DFT results

DFT-PBEsol gives ScGaN2 (Pmmn) an enthalpy of formation of -1.08 eV/atom. DFT-HSE06 predicts that S3SeSr6Te2 (#5) has an enthalpy of formation of -2.14 eV/atom. AM05 gives BeB2C2 (Pnnm) an enthalpy of formation of 0.05 eV/atom. DFT-PBEsol gives Ge4Lu2Mn3Ni (#21) an enthalpy of formation of -0.50 eV/atom. DFT-HSE06 predicts that Au2GaSb (R-3m) has an enthalpy of formation of -0.03 eV/atom. mBEEF gives InPtZn2 (#119) an enthalpy of formation of -0.29 eV/atom. Measurements on Cu3Pt (Pm-3m) find a formation enthalpy of -0.1119 eV/atom (powder, direct synthesis calorimetry). r2SCAN-L predicts that Cu3Pt (#139) has an enthalpy of formation of -0.13 eV/atom. DFT-PBEsol predicts that GeS4Zn2 (#121) has an enthalpy of formation of -0.62 eV/atom. DFT-r2SCAN predicts that MgBeCu2F8 (P-1) has an enthalpy of formation of -2.65 eV/atom. DFT-HSE06 predicts that Rb2NbCl3F (Immm) has an enthalpy of formation of -1.69 eV/atom. DFT (LDA) gives BaTa2O6 (P4/mmm) an enthalpy of formation of -3.32 eV/atom. RPA@r2SCAN gives AgBHg2S4 (#82) an enthalpy of formation of -0.31 eV/atom.